the Nb-Au-Al compound Nb2AuAl3 (R-3m) (constrained to the Nb2NiAl3 lattice) was studied in GGA-PBEsol, where its Voigt–Reuss–Hill shear modulus equals 140.2 GPa, its Young's modulus (Voigt–Reuss–Hill average) equals 349.5 GPa, its c11 equals 384.9 GPa, its c12 equals 112.0 GPa, its c13 equals 152.9 GPa and its c33 equals 485.6 GPa. Within PBEsol+DMFT, barium manganese tungstate (Ba2MnWO6) (Fm-3m) (at a pressure of 10 GPa) is found to have a calculated bandgap of 2.11 eV. Within r2SCAN+rVV10, the La-Ga compound La5Ga3 (P6_3/mcm) is found to have a DOS within ~0.4 eV of E_F of 1.026 states/eV per atom. Within WC, CaSb (calcium antimonide) (P6_3/mmc) (ε_biax = +4.5% in the (0001) plane, all other strains zero) (remark: doubtful: the k-mesh, or the interpolation on it, may be too coarse) is found to have a strain energy of 34.07 meV per atom and an average in-plane stress (tensile positive) of 3.615 GPa. LaZn3Al (I4mm) was studied in DFT-LDA, where its cell volume per atom equals 18.6 Å³ per atom. Within OFR2, C18H10Cl2O2S2 (P-1) is found to have a calculated bandgap of 1.34 eV. As measured, it has an optical gap of 2.08 eV (295 K, optical spectroscopy). Within OFR2, WRuCu (I4mm) is found to have a DOS within ~0.2 eV of E_F of 0.936 states/eV per atom and a mean Fermi velocity ⟨v_F⟩ of 2.165 10⁵ m/s. Within rVV10, CuSF (C2/m) is found to have a formation energy per atom of -0.82 eV per atom.